Calculated properties

Q: What does DFT (r2SCAN) give for a (10-10) film of PdTe2 (about 10 Å thick)?
A: The work function is 4.9 eV.

Q: What does DFT-PBE give for a (110) slab of tetragonal Ta2VC3 in I4/mmm, No. 139 (film thickness 8.8 Å)?
A: The work function is 3.8 eV.

Task: estimate the DFT-PBE result for a (010) slab of orthorhombic TaWMo in Fmm2, No. 42 (film thickness 9.2 Å).
Answer: work function 4.6 eV

Q: What does DFT-PBE give for the (101) surface of TiV4Si3 in I4/mcm (6.3 Å film)?
A: The work function is 4.0 eV.

Q: What does DFT (r2SCAN) give for a (101) film of Ni2TlS2 (about 7 Å thick, with Te for the outermost S)?
A: The work function is 4.4 eV.

Q: What does DFT-PBEsol give for a (010) slab of monoclinic ordered TiSi0.5Ge0.5 in C2/m, No. 12 (film thickness 3.6 Å)?
A: The work function is 4.2 eV.

Task: estimate the DFT (r2SCAN) result for a (110) slab of tungsten (film thickness 6.7 Å).
Answer: work function 4.9 eV
In experiments on it, the work function is 5.25 eV (bcc, (110) face, thermionic emission).

Task: estimate the DFT-PBE result for the (11-20) surface of RuCoNiGe6 in P3m1 (4.1 Å film).
Answer: work function 4.5 eV

Q: What does r2SCAN+rVV10+SOC give for a two-dimensional crystal of monoclinic NbWS4 in Cm, No. 8 (1-layer)?
A: The work function is 6.1 eV.

Q: What does PW91 give for a (0001) slab of hexagonal AuAg3 in P63/mmc, No. 194 (film thickness 4.8 Å)?
A: The work function is 4.7 eV.

Q: What does DFT (r2SCAN) give for a (110) slab of cubic Ni2MgSn in Fm-3m, No. 225 (film thickness 6.5 Å)?
A: The work function is 4.3 eV.

Q: What does DFT (r2SCAN) give for a (001) slab of cubic niobium monocarbide (film thickness 9.0 Å)?
A: The work function is 3.6 eV.
As measured, NbC (Fm-3m) has a work function of 4.02 eV (298 K).